First-principles data

PBEsol+DMFT predicts that tetragonal VAg (P4/nmm) (at 16 gigapascals) has a largest lasting moment of a d shell in the paramagnet of 0.449 μB, a largest instantaneous moment of a d shell of 1.966 μB and a mass enhancement of the quasiparticles of 1.412.
HSE12 gives cubic AcSCl (F-43m) ((111) biaxial strain, ε = -0.5%) a computed smallest direct gap of 5.163 eV, an energy relative to the unstrained cell of 0.359 meV/atom and a mean in-plane stress, positive in tension of -0.387 GPa.
r2SCAN meta-GGA gives rhombohedral Pt6SnPb5 (R32) ((0001) biaxial strain, ε = -1.5%) (remark: without LO-TO splitting) a highest zone-center phonon of 170 cm-1.
HSEsol gives trigonal MnNi3Ga2 (P-3m1) (+1.5% (0001) biaxial strain, out-of-plane dimension fixed) a computed band gap of 0.00 eV.
r2SCAN meta-GGA predicts that tetragonal SrAuCuSi2 (I-4m2) has a density of states within about 0.2 eV of the Fermi level of 0.297 states/eV per atom.
WC gives tetragonal LiCdPTe4 (I-4) a volume of 32.2 Å³/atom.
OFR2 predicts that tetragonal Ga2CS (I-42d) has an electron effective mass of 0.35 m_e.
HSE06 hybrid DFT predicts that γ-TeO2 (P212121) has a computed smallest direct gap of 4.462 eV. Experimentally, TeO2 (alpha-TeO2 (paratellurite), P41212) has a smallest direct gap of 3.79 eV (powder, diffuse reflectance spectroscopy).
MACE-MPA-0 (machine-learned potential) gives vacancy-ordered double perovskite Rb2SnCl6 (Fm-3m) a volume of 31.5 Å³/atom. When it is measured, the volume is 28.94 Å³/atom (diffraction).
DFT (PBEsol) predicts that hexagonal Ta2NbN3 (P-62c) has a bulk modulus of 319 GPa.
DFT (PBEsol) gives rhombohedral ZrHgSe2 (R-3m) a volume of 25.3 Å³/atom.
mTASK gives orthorhombic In2GaAl2Sb5 (Imm2) an electron effective mass of 0.09 m_e.